compound & symmetry & system & expt. & functional & remark & result \\
\hline
Ti$_2$Cr$_2$C$_3$ & C2/m, #12 & - & - & LDA & - & DOS within ~0.2 eV of E$_F$ 0.672 states/eV per atom \\
Ge3Si2 & R-3m & +1.5% biaxial strain in the (0001) plane & - & r²SCAN & - & lowest zone-centre optic mode frequency (negative when imaginary) 55.83 cm^-1 \\
Rh$_4$Sn$_3$Pb$_5$ & P$\bar{4}$3m, #215 & [110] axis strained uniaxially by +2.4% & - & PBEsol & - & lowest zone-centre optic mode frequency (negative when imaginary) 45.22 cm^-1 \\
VAu & Cmmm, #65 & - & - & HSE06 & - & computed bandgap 0.0 eV \\
GaAlSb2 & R3m & - & - & M05 & - & computed minimum direct energy gap 1.532 eV \\
Al7P4Sb3 & R3 & - & - & SevenNet-l3i5 (machine-learned potential) & - & elastic constant C$_{44}$ 27.88 GPa; Voigt-Reuss-Hill Poisson ratio ν$_{VRH}$ 0.289; hardness (Vickers, empirical estimate) 4.627 GPa; longitudinal wave velocity of the polycrystalline aggregate 5.619 km/s; S-wave velocity of the polycrystalline material 3.063 km/s; Debye temperature from elastic constants 349.6 K \\
BSeF & Amm2, #38 & - & - & r²SCAN+D3(BJ) & - & electron band mass 0.61 m_e \\
BaGeSb & P$\bar{6}$m2, #187 & - & - & PBEsol+D3(BJ) & doubtful & DOS within ~0.2 eV of E$_F$ 0.544 states/eV per atom; average band velocity magnitude at E$_F$ 6.020 10⁵ m/s \\
CdHgZnS$_3$ & P3m1, #156 & - & - & PET-MAD-S 1.6 (machine-learned potential) & - & Voigt–Reuss–Hill shear modulus 18.31 GPa; isotropic Young's modulus in the Voigt–Reuss–Hill (VRH) scheme 49.98 GPa; elastic constant C$_{11}$ 86.64 GPa; elastic constant C$_{12}$ 46.34 GPa; elastic constant C$_{13}$ 44.97 GPa; elastic constant C$_{33}$ 111.2 GPa \\
SiSSe & C2/m, #12 & (001) biaxial strain, ε = -4.5% & - & r²SCAN+D3(BJ) & without LO-TO splitting & highest Γ-point phonon frequency 600 cm^-1 \\
B2 PdCu & - & (111) biaxial strain, ε = -1% & - & SCAN & - & DOS within ~0.2 eV of E$_F$ 0.868 states/eV per atom; average band velocity magnitude at E$_F$ 3.361 10⁵ m/s; E(ε) − E(0) 3.798 meV atom⁻¹; average in-plane stress (tensile positive) -3.821 GPa \\
RbCdInF$_6$ & P312, #149 & - & - & PBEsol & - & bulk elastic modulus 27 GPa \\
TiPt$_3$ & I4/mmm, #139 & - & - & PBEsol & - & ρλ perpendicular to the c-axis 18.21 10⁻¹⁶ Ω m²; ρ × λ parallel to the c axis 11.83 10⁻¹⁶ Ω m² \\
CaPdAu$_4$ & F$\bar{4}$3m, #216 & - & - & HISS & - & bulk elastic modulus 109 GPa \\
HfMoSn$_2$S$_8$ & C2/m, #12 & under 0.5 GPa & - & PET-OMat-S (machine-learned potential) & without LO-TO splitting & highest Γ-point phonon frequency 327 cm^-1 \\
Cu$_2$AlGaSe$_2$Te$_2$ & C2, #5 & - & - & PET-OMAD-S (machine-learned potential) & - & bulk elastic modulus 60 GPa \\
FeAs2 & Pnnm & - & - & optB88-vdW & - & computed minimum direct energy gap 0.456 eV \\
ScZn2 & P-62m & - & - & SevenNet-0 (machine-learned potential) & doubtful: it relaxed to a cell whose proportions differ from the given one's by over 8%; without LO-TO splitting & highest Γ-point phonon frequency 175 cm^-1 \\
fluorite-type SrCl2 & Fm-3m & - & band gap = 7.5 eV (Cl K and L2) & GW (G0W0@r²SCAN) & - & computed bandgap 7.7 eV \\
wurtzite magnesium selenide & - & (10$\bar{1}$0) biaxial strain, ε = +2.4% & - & SOGGA11 & - & atomic volume 28 Å3/atom \\
YPdP & P6$_3$/mmc, #194 & (0001) biaxial strain, ε = +1% & - & PBEsol & - & atomic volume 18 Å3/atom \\
Ba2Y2AsP & Imma & - & - & r²SCAN & - & DOS within ~0.4 eV of E$_F$ 0.835 states/eV per atom \\
Ga$_5$As$_4$P & Imm2, #44 & - & - & r²SCAN & - & directional harmonic mean hole mass ⟨1/m$_h$*⟩⁻¹ 0.175 m_e \\
thallous nitrate (TlNO$_3$) & R3m, #160 & keeping the KNO$_3$ lattice & - & HSE12s & - & computed bandgap 4.3 eV \\